Simulation summary

compound & space group & case & functional & remark & result & lab value \\
\hline
orthorhombic Al4Ti & Immm, orthorhombic & neutral Al-on-Ti antisite defect (Al_Ti), supercell size: 35 atoms & DFT-PBE & - & near-Fermi-level density of states (DOS, window half-width ≈ 0.4 eV) 0.608 states/eV per atom & - \\
diamond cubic Si & Fd-3m, cubic & neutral single vacancy (V_Si), 32-atom supercell, referenced to the pure elements & DFT-PBE & - & defect formation energy 3.7 eV & Si (Fd-3m): vacancy formation energy = 4 eV (high-purity bulk, sealed in hydrogen atmosphere) \\
rhombohedral CNNbTa & R3m, rhombohedral & (11-20) facet, 9.4 Å thick layer & PET-OMAD-S (machine-learned potential) & - & surface formation energy 2.9 J/m^2 & - \\
tetragonal CoFe2Ni & P4/mmm, tetragonal & - & EAM (force field) & without LO-TO splitting & highest optical phonon frequency at Γ 297 1/cm & - \\
tetragonal ordered PbZr0.5Hf0.5O3 & P4mm, tetragonal & - & DFT-PBE & - & calculated Eg 2.2 eV & - \\
zinc-blende CTi & - & (110) facet, 6.7 Å thick layer & DFT (r2SCAN) & - & ionization energy 3.9 eV & - \\
Pd & Fm-3m & - & DFT-PBE & - & unit cell dimension a 3.946 Å; crystallographic density Dx 11.50 g cm⁻³; average nearest-neighbor distance ⟨dNN⟩ 2.790 Å; average nearest-neighbor distance around Pd (CN = 12) 2.790 Å & a = 3.891 Å (fcc), density = 12.02 g/cm³ (cubic, 293 K) \\
monoclinic AgAu5 & C2/m, monoclinic & - & EAM (force field) & - & mean atomic volume 17 Å³ per atom & - \\
WMoS2Se2 & P-3m1 & - & r2SCAN+D3(BJ) & - & calculated widest band gap in the vicinity of the Fermi level 0.572 eV; calculated HOMO-LUMO gap 0.572 eV & WMoS2Se2 (alloy, P63/mmc): optical gap = 1.74 eV (nanostructure, UV-Vis absorbance) \\
HfSiTe4 & Cmc21 & - & LAK & doubtful: it includes the strain energy of another functional's geometry & heat of formation -0.4 eV per atom & - \\
tetragonal KLiTe & P4/nmm, tetragonal & Pb atom occupying a Li lattice site (Pb_Li), (001)-oriented, in-plane biaxial strain of +1.5%, 1 of 8 sites doped & WC & doubtful: the moment doesn't fit the electron count, so bands are partly filled on this k-mesh & total spin magnetic moment of the cell 0.778 μ_B; maximum atom-resolved spin moment 0.104 μ_B & - \\
layered perovskite LaLiO4Ti & - & (100) facet, 9.4 Å thick layer & DFT-PBE & - & average nearest-neighbor distance ⟨dNN⟩ 2.022 Å; geometric slab thickness excluding atomic radii 8.149 Å; separation of the closest pair of atoms 1.766 Å & - \\
rock-salt SrTe & Fm-3m & neutral Sr vacancy, 32-atom cell & DFT (r2SCAN) & doubtful: the moment doesn't fit the electron count, so bands are partly filled on this k-mesh & total spin magnetic moment of the cell 1.236 μ_B; maximum atom-resolved spin moment 0.092 μ_B & - \\
ordered Bi2S1.5Te1.5 & - & As atom occupying a S lattice site (As_S) (3-fold site) in a sheet, 1 in every 6 substituted & DFT-PBE & doubtful: the moment doesn't fit the electron count, so bands are partly filled on this k-mesh & total spin magnetic moment of the cell 0.577 μ_B; maximum atom-resolved spin moment 0.042 μ_B & - \\
CuPt-ordered InP0.5As0.5 & R3m, rhombohedral & (11-20) facet, 6.3 Å thick layer & DFT-PBE & - & calculated Eg 0.5 eV & - \\
monoclinic ordered HfSi0.5Sn0.5 & P2_1/m, monoclinic & (010) facet, 3.9 Å thick layer & DFT-PBEsol & - & work function 4.3 eV & - \\
Zr2N2O & P21/m & neutral O vacancy, 40-atom cell, from the pure elements & r2SCAN+rVV10 & doubtful & defect formation energy 5.0 eV & - \\
tetradymite-type Bi2Se2Te & - & 2D slab, number of layers: 1 & r2SCAN+D4 & - & ionization energy 6.2 eV & - \\
tetragonal ordered Cu2Sb0.5As0.5 & P4mm, tetragonal & neutral Sb monovacancy (V_Sb), 24-atom supercell, referenced to the pure elements & DFT-PBE & doubtful: it includes the strain energy of another functional's geometry & defect formation energy 0.8 eV & - \\
cubic PY & Fm-3m, cubic & (001) facet, 16.8 Å thick layer & DFT (r2SCAN) & - & near-Fermi-level density of states (DOS, window half-width ≈ 0.2 eV) 0.046 states/eV per atom & - \\
VSi2 & - & (0001) film, about 8 Å thick, with Nb for the outermost V & PW91 & - & work function 3.7 eV & - \\
tetragonal Sb2Ti & I4/mcm, tetragonal & neutral H in an interstitial position (H_i), supercell size: 24 atoms, chemical potential limit: Sb-rich & PET-OMAD-S (machine-learned potential) & - & defect formation energy 0.6 eV & - \\
Al3N2P & P3m1 & neutral Li interstitial, 24-atom cell, from the pure elements & revPBE & doubtful: it includes the strain energy of another functional's geometry & defect formation energy 0.8 eV & - \\
monoclinic ordered Mg0.3Cd0.5Hg0.2S0.2Se0.8 & Pm, monoclinic & - & DFT-PBEsol & - & heat of formation -0.7 eV per atom & - \\